| compound | space group | system | method | result | measured |
|---|---|---|---|---|---|
| CaNi4Zn | F-43m | - | PBEsol | net magnetization 0.00 μB/atom | - |
| Rb3AgSnO5 | P-1 | - | a learned potential, which relaxed it where DFT didn't | MLIP-relaxed volume 19.87 Å³ per atom; E_form (relaxed and evaluated with an ML potential) -1.355 eV atom⁻¹; energy above the hull after geometry optimization with a machine-learning force field alone 43 meV/atom | - |
| CuBr | Pm-3m | - | r2SCAN+D4 | calculated band gap 0.16 eV | CuBr (cubic, F-43m): band gap 2.94 eV (293 K) |
| Rb3I2 | I4/m | - | r2SCAN+rVV10 | calculated density 3.03 g cm⁻³; cohesion energy 2.31 eV atom⁻¹ | - |
| YFeO4 | I4_1/amd | - | PBE | calculated density 4.29 g cm⁻³; energy above the convex hull of competing phases 3 meV/atom; cohesion energy 5.72 eV atom⁻¹ | - |
| NaSiH2 | P-3m1 | - | r2SCAN | formation energy -0.07 eV atom⁻¹ | - |
| Li2C | C2/m | - | r2SCAN | calculated density 1.45 g cm⁻³; energy above the convex hull of competing phases 141 meV/atom; cohesion energy 3.53 eV atom⁻¹; N(E_F) 0.16 per eV per atom | - |
| NaBPO4F | P21 | - | HSE06 | calculated lowest direct bandgap 7.91 eV | - |
| RbMn3O6 | Cm | - | r2SCAN | net magnetization 0.00 μB/atom | - |
| Ni2ZrS4 | I41/a | - | r2SCAN | calculated density 4.86 g cm⁻³; cohesion energy 4.83 eV atom⁻¹ | - |
| CoTa2O6 | Fddd | - | r2SCAN+U | formation energy -2.78 eV atom⁻¹ | - |
| W4O11Cl2 | P3m1 | - | r2SCAN | formation energy -2.14 eV atom⁻¹ | - |
| Li3MoAl2 | P4/nmm | no spin | r2SCAN | calculated density 2.67 g cm⁻³; cohesion energy 2.98 eV atom⁻¹; N(E_F) 0.45 per eV per atom | - |
| Y2Fe6Co9Ni2 | R-3m | - | r2SCAN | formation energy -0.08 eV atom⁻¹ | - |
| Cr2Si4O11 | P1 | - | r2SCAN+U | calculated density 3.02 g cm⁻³; energy above the convex hull of competing phases 27 meV/atom | - |
| K2AuBi | Cmcm | - | HSE06 | calculated lowest direct bandgap 1.55 eV; calculated density 5.54 g cm⁻³; energy above the convex hull of competing phases -40 meV/atom | - |
| AuTaCl7 | C2 | non-spin-polarized | r2SCAN+D4 | calculated density 4.02 g cm⁻³ | - |
| CoPtBe2 | I4/mmm | - | r2SCAN | formation energy -0.53 eV atom⁻¹ | - |
| CoGeSe3 | P4_2/mcm | - | a study of an altermagnet's splitting in HSE06 (with r2SCAN's k-mesh correction) | mean altermagnetic spin-splitting energy calculated with the HSE06 hybrid functional 0.067 eV | - |
| Ca2IrZn3 | R-3m | - | r2SCAN+rVV10 | formation energy -0.40 eV atom⁻¹ | - |
| Al2(BO3)F3 | R32 | - | HSE06 | calculated lowest direct bandgap 7.08 eV; calculated density 3.29 g cm⁻³; energy above the convex hull of competing phases 314 meV/atom | - |
| ScNi4Al8 | I4/mmm | - | r2SCAN | formation energy -0.61 eV atom⁻¹ | - |
| OsSb2Te | P-1 | - | r2SCAN+rVV10 | formation energy -0.13 eV atom⁻¹ | - |
| Mg2ZnNi3O6 | P2/m | - | r2SCAN | maximum magnetic moment on an individual atom 1.57 μB; net magnetization 0.00 T; energy of the lowest non-ferromagnetic order relative to the ferromagnetic state -188 meV per magnetic atom | - |
| Cs2RbCeI6 | I4/m | - | r2SCAN+U | calculated density 3.83 g cm⁻³; energy above the convex hull of competing phases 25 meV/atom | - |
| LiRuIn2 | Fm-3m | - | a learned potential, on a structure that the potential relaxed and DFT didn't | mean atomic volume of the structure optimised with a machine-learned potential and not with DFT 16.62 Å³ per atom; MLFF formation energy E_form of the MLFF-optimised structure without DFT re-optimisation -0.193 eV atom⁻¹; ΔE_MLIP vs. competing phases (MLIP-relaxed, not DFT-relaxed) 43 meV/atom | volume 16.69 Å³/atom (diffraction) |
| Cu2PdCl4 | P21/c | - | r2SCAN+rVV10 | calculated density 4.27 g cm⁻³; energy above the convex hull of competing phases 26 meV/atom; cohesion energy 3.23 eV atom⁻¹ | - |
| Tl2PdI4Br2 | P2_1/c | - | r2SCAN+rVV10 | calculated density 6.38 g cm⁻³; energy above the convex hull of competing phases 36 meV/atom; cohesion energy 2.47 eV atom⁻¹ | - |
| NaAlSiO4 | Pca2_1 | - | r2SCAN | calculated density 2.57 g cm⁻³; energy above the convex hull of competing phases 19 meV/atom; cohesion energy 5.91 eV atom⁻¹ | NaAlSiO4 (nepheline, P63): density 2.6 g/cm³ (specific gravity of mineral) |
| Zn2Os(CN)6 | P-31m | - | r2SCAN | formation energy 0.10 eV atom⁻¹ | - |
| LiAuI4 | P21/c | - | r2SCAN+rVV10 | V/N 33.2 Å³ per atom | volume 33.09 Å³/atom (diffraction) |
| Cs4AsI | P4/mmm | - | r2SCAN+rVV10 | formation energy -0.88 eV atom⁻¹ | - |